Compound  Space group  Case  Theory  Remark  Result  observed
La2Ru2Ge  Immm, orthorhombic  -  r²SCAN  -  volume per atom 21.7 Å3/atom  -
CsSb4O6Cl  P6/mmm  -  optB86b-vdW  -  volume per atom 23.0 Å3/atom  -
Ba2PdAu  Pmn21, orthorhombic  (010) surface  r²SCAN  -  electron work function 1.97 eV  -
Ni2GeTe  P3m1  face: (0 0 1)  a learned potential, on slabs that it relaxed and DFT didn't  -  weighted surface energy ⟨γ⟩ from the Wulff construction (slabs optimised with an ML potential, not with DFT) 0.29 J/m2; surface area share of the dominant form in the equilibrium morphology (slabs relaxed by ML potential, not DFT) 74 %; flatness of the Wulff construction from slabs optimized with a machine-learned interatomic potential and not with DFT 1; equilibrium morphology elongation (slabs optimised with an ML potential, not with DFT) 1.54; sphericity Ψ of the Wulff construction from slabs optimized with a machine-learned interatomic potential and not with DFT 0.84; area fraction of {001} facets in the Wulff shape (MLIP-relaxed slabs, no DFT relaxation) 26 %  -
SI2O6  C2/c, monoclinic  -  r2SCAN+rVV10  -  net magnetization 0.00 μB/atom  -
Pt/Pd(111) under −1% strain  -  -  VASP (RPBE)  -  lowest energy of exchange with the subsurface layer 0.02 eV; offset of OH above the linear scaling relation 0.31 eV; η(ORR) 0.550 V; overpotential η of hydrogen evolution 0.21 V  -
RbMgCl3  Pm-3m  -  r2SCAN+rVV10  -  volume per atom 24.6 Å3/atom  RbMgCl3 (P63/mmc): volume 25.54 Å³/atom (diffraction)
LaReSi  P4/nmm, tetragonal  (001) surface  r²SCAN  -  specific surface energy 0.40 J/m2  -
BeInF3  Pbca, orthorhombic  (101) surface  r2SCAN+rVV10  -  specific surface energy 0.28 J/m2  -
2:1 NC:P mixed monolayer on the carbon face of cubic (3C) SiC(111) strained by +3%  -  -  Ours   (LDA)  counted from the hydrogen-terminated face  Δ(surface stress) -5.12 N/m  -
CdZn4Cl10  P42/n  -  r2SCAN+rVV10  -  volume per atom 24.5 Å3/atom  -
C in strained Al32Ga16N48 (ε = −2%)  -  -  HSE (32% exact exchange)  -  energy referenced to the fully relaxed bulk binaries 53 meV per cation  -
Co7Al8  P4/m, tetragonal  -  BEEF-vdW  -  volume per atom 11.9 Å3/atom  -
GaInPAs/Ge (cation-first stacking, Ga–Sn pairs, ε_Ge = +1%)  -  -  PBEsol  -  magnitude of the barrier strain 0.590 %  -
In2PAs grown anion-first on AlGa3Sb4 that is strained by −0.4%  -  -  HSE06 with PBE spin-orbit shift and PBE potential alignment  positive if it keeps its carrier in the second material  valence band offset (VBO) 0.495 eV; ΔEc -0.714 eV  -
Li2SiF6  P42/mnm  -  r²SCAN  -  net magnetization 0.00 μB/atom  -
YGeCl5  C2/m  -  r2SCAN+D4  -  volume per atom 30.3 Å3/atom  -
In2Ti5N4  P-3m1  -  r²SCAN  -  calculated band gap Eg 0.00 eV  -
NbIO6  P312, trigonal  -  HSE06  -  calculated band gap Eg 3.05 eV  -
beta-SrUO4  -  -  r2SCAN+rVV10  -  formation energy per atom -3.46 eV/atom  formation enthalpy -1990.8 kJ/mol, or -3.4389 eV/atom (β, 298 K)
Ce2N2Te  I4/mmm  U: 5, valence: 4  r2SCAN+U, with Ce⁴⁺ and U = 5 eV  -  position of the lowest unoccupied 4f level (r2SCAN+U) 1.1 eV  -
GaSb doped to 10^20.04 cm⁻³ with beryllium and grown at 700 °C with the anion chemical potential a fraction 1 of the way from the anion-poor to the anion-rich limit  -  -  Ours   (r2SCAN)  -  log10 of the free hole concentration p in cm⁻³ 20.04; base-10 logarithm of the equilibrium solubility in cm⁻³ 20.65; dopant supersaturation -0.410 eV  -
Co2S  Fm-3m, cubic  (111) surface, non-spin-polarized  PBE  -  specific surface energy 1.13 J/m2  -
pabstite (BaSnSi3O9)  -  -  DD-r2SCANH with spin-orbit coupling  -  calculated band gap Eg 7.97 eV  -
LiPd2Bi  Fm-3m, cubic  -  r²SCAN  -  volume per atom 17.1 Å3/atom  -
SrLa3Ga4Al2  Pmmn, orthorhombic  -  r²SCAN  -  net magnetization 0.00 μB/atom  -
BAs doped to 10^19.43 cm⁻³ with beryllium and grown at 900 °C with the anion chemical potential a fraction 0.25 of the way from the anion-poor to the anion-rich limit  -  -  Ours   (r2SCAN)  an upper limit  log10(compensating charge concentration [cm^-3]) 12  -
YWN3  R3c, rhombohedral  (11-26) surface  r²SCAN  -  specific surface energy 1.68 J/m2  -
SrLa3Ga6  Amm2, orthorhombic  -  r²SCAN  -  average surface energy of the equilibrium crystal shape 0.69 J/m2; flatness of the minimum-surface-energy crystal shape 2.1; equilibrium crystal shape (ECS) elongation 1.05; nanoparticle formation energy (size 5 nm) -0.549 eV/atom  -
YNiGa  Pnma, orthorhombic  (101) surface  RPBE  -  N adsorption energy (RPBE) -1.08 eV  -
CrTiO5  P-1, triclinic  -  r2SCAN+rVV10  -  formation energy per atom -2.39 eV/atom  -
scheelite-type CaMoO4  I41/a, tetragonal  -  r²SCAN  -  formation energy per atom -2.76 eV/atom  formation enthalpy -1546.8 kJ/mol (298 K)